In the lab, La2CuSbS5 (Ima2) shows a band gap of 2.06 eV. HSE06 gives La2CuSbS5 [Cmc21] a computed least direct gap of 1.23 eV, a computed band gap with spin-orbit coupling of 1.06 eV and a computed least direct gap with spin-orbit coupling of 1.20 eV. Measurements on PbTe (phase not stated) find a band gap of 0.3 eV (300 K, direct, at L point). Measurements on PbTe (rocksalt, Fm-3m) find a smallest direct gap of 0.32 eV (300 K). HSE06 predicts that lead telluride (PbTe) [#194] has a computed least direct gap of 0.46 eV and a computed band gap with spin-orbit coupling of 0.00 eV. r2SCAN+U predicts that Ce2BrCl5 [#6] has a computed least direct gap of 1.96 eV. HSE06 gives indium hafnium fluoride (InHfF6) [#225] a computed least direct gap of 1.66 eV and a computed band gap with spin-orbit coupling of 1.58 eV. HSE06 gives silver tantalum fluoride (Ag3TaF8) [#15] a computed least direct gap of 4.20 eV, a computed band gap with spin-orbit coupling of 4.13 eV and a computed least direct gap with spin-orbit coupling of 4.13 eV. HSE06 predicts that KAtO3 [#160] has a computed least direct gap of 2.09 eV, a computed band gap with spin-orbit coupling of 0.88 eV and a computed least direct gap with spin-orbit coupling of 0.88 eV. HSE06 predicts that rubidium lithium protactinium chloride (RbLiPaCl6) [#163] has a computed least direct gap of 3.46 eV. HSE06 gives Rb2CuRhBr6 [P-3m1] a computed least direct gap of 1.60 eV and a computed band gap with spin-orbit coupling of 1.58 eV. HSE06 gives calcium copper ruthenium oxide (CaCu3Ru4O12) [#204] a computed least direct gap of 0.79 eV. HSE06 gives Rb2Ce2NpS6 [C2/m] a computed least direct gap of 2.38 eV. HSE06 predicts that Tl2Ba4O9C [#8] has a computed least direct gap of 3.36 eV, a computed band gap with spin-orbit coupling of 2.71 eV and a computed least direct gap with spin-orbit coupling of 3.37 eV. HSE06 predicts that sodium yttrium neptunium selenide (Na2YNpSe4) [#10] has a computed least direct gap of 1.62 eV. r2SCAN+rVV10 predicts that barium magnesium phosphide (BaMg2P2) [#70] has a computed least direct gap of 1.30 eV. HSE06 gives barium indium gallium fluoride (BaInGaF6) [#156] a computed least direct gap of 5.13 eV and a computed band gap with spin-orbit coupling of 4.80 eV. HSE06 gives HfTl2I4Br2 [#12] a computed least direct gap of 2.95 eV, a computed band gap with spin-orbit coupling of 2.81 eV and a computed least direct gap with spin-orbit coupling of 2.84 eV. HSE06 predicts that TlBa2O7H7 [#15] has a computed least direct gap of 4.15 eV, a computed band gap with spin-orbit coupling of 4.10 eV and a computed least direct gap with spin-orbit coupling of 4.13 eV.